Simulation summary

Within revTPSS, La2Pt3Si in Pmc21 is found to have a formation energy of -1.02 eV/atom.
monoclinic B2GdHO5 in P21/c, monoclinic was studied in r2SCAN meta-GGA, where its V/N equals 12.0 Å³ per atom.
Within r2SCAN meta-GGA, orthorhombic dicobalt silicide in Pnma, orthorhombic is found to have an elongation of the equilibrium crystal shape of 1.04, a flatness of the crystal's equilibrium form of 1.01, a fraction of the Wulff shape covered by the predominant {hkl} family of 26 %, an area-weighted mean surface energy from the Wulff construction of 2.199 J m⁻², a nanoparticle formation energy (size 5 nm) of -0.135 eV/atom and a degree of sphericity of the equilibrium crystal habit of 0.95.
BaCdAs2O7 in P-1 was studied in HSE06 hybrid DFT, where its calculated bandgap equals 4.66 eV.
triclinic potassium dihydrogen phosphate in P-1, triclinic was studied in r2SCAN+rVV10, where its V/N equals 11.8 Å³ per atom. Experimentally, KH2PO4 (Fdd2) has a volume of 11.85 Å³/atom (diffraction).
triclinic Bi17GaIn6O36 in P1, triclinic was studied in r2SCANh, where its magnetization M equals 0.00 μ_B/atom.
Within r2SCAN meta-GGA, tetragonal Pt2SSe in P-4m2, tetragonal is found to have a bulk modulus B_0 of 130 GPa.
Within r2SCAN meta-GGA, rock-salt magnesium selenide is found to have a bulk modulus B_0 of 66 GPa. Measurements on it find a bulk modulus of 62.8 GPa (powder, energy-dispersive X-ray diffraction under pressure).
Within r2SCAN meta-GGA, rhombohedral CuNi2Si4 in R-3m, rhombohedral is found to have a surface energy for the energetically favored orientation and termination of 1.48 J m⁻² and a WF of the most easily formed facet in its most stable termination of 4.88 eV.
A (100) slab of tetragonal Al3B2Ru4 in P4/mmm, tetragonal was studied in r2SCAN meta-GGA, where its electron work function equals 4.58 eV.
Within HSE06 hybrid DFT, Bi6Cr2O15 in Ccc2 is found to have a calculated bandgap of 3.34 eV.
Within r2SCAN meta-GGA, orthorhombic ErMn2O5 in Pbam, orthorhombic is found to have a formation energy of -2.76 eV/atom.
Within HSE06 hybrid DFT, Cd3(BO3)2 in P-1 is found to have a calculated bandgap of 3.35 eV.
Ta3SiN4 in Pm-3m was studied in r2SCAN meta-GGA, where its formation energy equals -0.53 eV/atom.
Within HSEsol, tetragonal Ga2Se4Te in I4/m, tetragonal is found to have a V/N of 25.5 Å³ per atom.
delta-tantalum oxynitride was studied in r2SCAN meta-GGA, where its high-frequency dielectric constant ε_∞ (r2SCAN) equals 6.69.
monoclinic C5OTaTi5 in C2/m, monoclinic was studied in r2SCAN meta-GGA, where its V/N equals 10.2 Å³ per atom.
A (001) slab of monoclinic BiBrMgS2 in C2/m, monoclinic was studied in r2SCAN meta-GGA, where its E_surf equals 0.23 J m⁻².
Within r2SCAN meta-GGA, a neutral oxygen-site vacancy in orthorhombic Ba2O5Sc2 in Ima2, orthorhombic (O-rich) is found to have an E_form of 6.10 eV.
Within r2SCAN meta-GGA, rhombohedral AlN12Ta11 in R32, rhombohedral is found to have a V/N of 10.7 Å³ per atom.
cubic Hf7N8W in Fm-3m, cubic was studied in r2SCAN+rVV10, where its D_calc equals 14.17 g/cm³, its energy relative to competing phases equals 128 meV atom⁻¹, its cohesive energy (E_coh) equals 7.58 eV/atom and its N(E_F) equals 0.28 per eV per atom.
Hf3Zn2Ga10Al in P4mm was studied in r2SCAN+rVV10, where its D_calc equals 8.82 g/cm³, its energy relative to competing phases equals 79 meV atom⁻¹, its cohesive energy (E_coh) equals 3.85 eV/atom and its N(E_F) equals 0.30 per eV per atom.
Within r2SCAN meta-GGA, monoclinic Br6GdRb3 in C2, monoclinic is found to have a bulk modulus B_0 of 7 GPa.
orthorhombic C3N8O6 in P21212, orthorhombic was studied in r2SCAN+rVV10, where its V/N equals 11.8 Å³ per atom. In the lab, it shows a volume of 12.33 Å³/atom (130 K, diffraction).